We ran DFT (PBEsol) on rhombohedral CuZn in R3̄m ((0001) in-plane biaxial strain of +0.75%) and found that its D(E) averaged from about 0.2 eV below to about 0.2 eV above EF is 0.276 states/eV per atom and its mean in-plane stress σ∥ (positive = tensile) is 1.909 GPa.
When tetragonal Pt₆GeSb in I4mm is calculated with DFT-LDA, the D(E) averaged from about 0.2 eV below to about 0.2 eV above EF is 0.686 states/eV per atom.
When orthorhombic NbPS in Immm (uniaxial strain ε = +1% along [100]) is calculated with DFT (PBEsol), the D(E) averaged from about 0.2 eV below to about 0.2 eV above EF is 0.587 states/eV per atom, the strain-induced change in total energy is 0.639 meV per atom and the axial stress under uniaxial loading (tensile positive) is 1.469 GPa.
When NbTa3Si4 in Pmmm (at 20 GPa) is calculated with DFT-LDA, the D(E) averaged from about 0.2 eV below to about 0.2 eV above EF is 0.396 states/eV per atom.
When rhombohedral CoPdGe₂Si₂ in R3̄m is calculated with RPBE, the D(E) averaged from about 0.2 eV below to about 0.2 eV above EF is 0.329 states/eV per atom.
We ran r2SCAN+rVV10 on hexagonal Ag₄CuAl₅ in P6̄m2 and found that its D(E) averaged from about 0.2 eV below to about 0.2 eV above EF is 0.216 states/eV per atom.
When monoclinic TiHfS₂Se₂ in P2/m is calculated with r2SCAN meta-GGA (remark: doubtful), the D(E) averaged from about 0.2 eV below to about 0.2 eV above EF is 0.073 states/eV per atom.
When TaReS4 in P-6m2 is calculated with DFT-LDA, the D(E) averaged from about 0.2 eV below to about 0.2 eV above EF is 0.718 states/eV per atom.
We ran DFT (PBEsol) on rhombohedral Sn₃Ge₆Si in R3m ((0001) plane strained biaxially by +1%, remaining dimensions unchanged) and found that its D(E) averaged from about 0.2 eV below to about 0.2 eV above EF is 0.056 states/eV per atom, its strain-induced change in total energy is 2.076 meV per atom and its mean in-plane stress σ∥ (positive = tensile) is 1.408 GPa.
We ran r2SCAN meta-GGA on rhombohedral InAlBi₂ in R3̄m (uniaxial strain ε = +3% along [0001]) and found that its D(E) averaged from about 0.2 eV below to about 0.2 eV above EF is 0.568 states/eV per atom and its average electron speed at the Fermi level is 8.341 10⁵ m/s.
We ran revTPSS on monoclinic BaPd₂As₂ in C2/m and found that its D(E) averaged from about 0.2 eV below to about 0.2 eV above EF is 0.464 states/eV per atom.
When SrFeNC2 in P4/mmm (on the lattice of SrFeNO2) is calculated with DFT (PBE), the D(E) averaged from about 0.2 eV below to about 0.2 eV above EF is 0.901 states/eV per atom and the highest spin moment of any atom is 1.291 μ_B.
We ran DFT-LDA on tetragonal ZrTiN₂ in P4/mmm and found that its D(E) averaged from about 0.2 eV below to about 0.2 eV above EF is 0.401 states/eV per atom and its relative total energy (P3m1 phase taken as zero) is 37.83 meV per atom.
When germanium is calculated with DFT (PBEsol), the D(E) averaged from about 0.2 eV below to about 0.2 eV above EF is 0.018 states/eV per atom, the Hill-averaged shear modulus GH is 48.07 GPa, the modulus of elasticity (Hill average) is 116.6 GPa, the elastic tensor component C11 is 114.8 GPa, the elastic tensor component C12 is 43.98 GPa and the elastic tensor component C44 is 59.01 GPa. In experiments on it, the shear modulus is 55.7 GPa (isotropic average), the Young's modulus is 138 GPa, the C11 is 128.35 GPa (single crystal, 298 K), the C12 is 48.8 GPa (diamond structure, elastic wave velocity) and the C44 is 67 GPa (cubic, single crystal, 298 K, adiabatic).
We ran optB88-vdW on orthorhombic TaTi₂VSi₄ in Pmm2 and found that its D(E) averaged from about 0.2 eV below to about 0.2 eV above EF is 0.617 states/eV per atom.
When VWMoSi6 in Fmm2 is calculated with r2SCAN meta-GGA, the D(E) averaged from about 0.2 eV below to about 0.2 eV above EF is 0.311 states/eV per atom.
We ran r2SCAN meta-GGA on orthorhombic Ta₂TiSi₆ in C222 (uniaxial strain ε = -3% along [010]) and found that its D(E) averaged from about 0.2 eV below to about 0.2 eV above EF is 0.212 states/eV per atom.
When hexagonal HfTiN₂ in P6̄m2 ((112̄0) in-plane biaxial strain of -1%) is calculated with DFT (PBE), the D(E) averaged from about 0.2 eV below to about 0.2 eV above EF is 0.246 states/eV per atom.
When monoclinic AuCu₃Sn₄ in P2/m ((001) in-plane biaxial strain of +0.5%) is calculated with PW91, the D(E) averaged from about 0.2 eV below to about 0.2 eV above EF is 0.325 states/eV per atom.
We ran DFT (PBE) on CoAl3 in R-3m and found that its D(E) averaged from about 0.2 eV below to about 0.2 eV above EF is 0.479 states/eV per atom, its average electron speed at the Fermi level is 5.164 10⁵ m/s, its degree of spin polarisation around EF is -22.01 % and its highest spin moment of any atom is 0.600 μ_B.
We ran PBE+D4 on BiSe3 in R3m and found that its D(E) averaged from about 0.2 eV below to about 0.2 eV above EF is 0.704 states/eV per atom and its average electron speed at the Fermi level is 6.171 10⁵ m/s.
When an atomically thin sheet of TiSeTe (uniaxially strained by +1% along a shortest lattice vector) is calculated with DFT-LDA, the D(E) averaged from about 0.2 eV below to about 0.2 eV above EF is 0.450 states/eV per atom, the strain-induced change in total energy is 0.567 meV per atom and the uniaxial stress as force per unit width (positive for tension) is 0.507 N/m.
We ran DFT (PBEsol) on rhombohedral ZrTa₄C₅ in R3̄m (uniaxial strain ε = +2.4% along [0001]) and found that its D(E) averaged from about 0.2 eV below to about 0.2 eV above EF is 0.291 states/eV per atom, its strain-induced change in total energy is 8.661 meV per atom and its axial stress under uniaxial loading (tensile positive) is 10.36 GPa.
When nickel is calculated with r2SCAN+rVV10, the D(E) averaged from about 0.2 eV below to about 0.2 eV above EF is 1.264 states/eV per atom, the average electron speed at the Fermi level is 3.463 10⁵ m/s, the degree of spin polarisation around EF is -77.43 % and the highest spin moment of any atom is 0.737 μ_B. Experimentally, it has an ordered moment of 0.6 μB (for Ni, reduced to saturation at 0 K).